DFT results

Calculations on Y2(CO3)2(SO4) (space group C2/c) with G0W0 with spin-orbit coupling yield a theoretical band gap of 8.43 eV. Calculations on lead selenide (space group Cmcm, No. 63) with HSE06 yield a theoretical band gap of 1.40 eV. Experimentally, PbSe (Fm-3m) has a band gap of 0.26 eV (295 K, optical absorption edge). With HSE06, we obtain for BaCu₂Se₂ (space group Pnma, No. 62) a theoretical band gap of 1.66 eV. As measured, BaCu2Se2 (Pnma) has a band gap of 1.8 eV (powder, 295 K, diffuse reflectance). With r2SCAN, we obtain for TiTeSe (space group P2₁/m, No. 11) a theoretical band gap of 0.00 eV. Calculations on K₂Al₂As₂O₇ (space group P-3m1, No. 164) with DD-r2SCANH with spin-orbit coupling yield a theoretical band gap of 7.45 eV. With r2SCAN+rVV10, we obtain for Nb₃TeCl₇ (space group P-3m1, No. 164) a theoretical band gap of 0.88 eV. With DD-r2SCANH with spin-orbit coupling, we obtain for ZnGeSbP (space group Cc) a theoretical band gap of 1.03 eV. With HSE06, we obtain for hafnon (hafnium silicate) a theoretical band gap of 7.28 eV. In the lab, HfSiO4 (amorphous) shows a band gap of 6.0 eV. With r2SCAN, we obtain for Pa₂Pd₃Ge₄ (space group P-1, No. 2) a theoretical band gap of 0.00 eV. Calculations on ErAu (space group Pm-3m, No. 221) with r2SCAN (remark: 4f levels left out) yield a theoretical band gap of 0.00 eV. With r2SCAN+rVV10, we obtain for Pr₂Rh₃Ir₃B₄ (space group P6/mmm, No. 191) (remark: 4f levels left out) a theoretical band gap of 0.00 eV. With HSE06, we obtain for Ba₂CaPbF₈ (space group P4/mmm, No. 123) a theoretical band gap of 5.95 eV. With PBEsol, we obtain for RbPtTl₄Se₂ (space group P4/mmm, No. 123) a theoretical band gap of 0.00 eV. With r2SCAN, we obtain for KMgBi (space group P4/nmm) a theoretical band gap of 0.98 eV. Experimentally, it has a band gap of 0.02 eV (single crystal, 5.2 K, scanning tunnelling spectroscopy). Calculations on Y₂TeO₆ (space group P321, No. 150) with HSE06 yield a theoretical band gap of 5.30 eV. Calculations on Cs₃NaTiO₄ (space group P2₁3, No. 198) with HSE06 yield a theoretical band gap of 3.58 eV.